Simulation summary

| crystal | space group | case | experiment | method | result |
|---|---|---|---|---|---|
| Li2CdGeS4 | Pmn21 | - | volume 21.10 Å³/atom (296 K, diffraction) | DFT-r2SCAN | V/N 21.3 A^3/atom |
| NaGaSi2O6 | C2/c | - | - | DFT-HSE06 | calculated E$_g$ (direct) 6.56 eV |
| Cs$_2$BeO$_2$ | P2$_1$/c | (11$\bar{1}$)-oriented surface | - | DFT-r2SCAN | surface energy γ 0.26 J/m2 |
| TiMo | Cmmm | - | - | DFT-r2SCAN | shear modulus 41 GPa; modulus of elasticity in tension 114 GPa |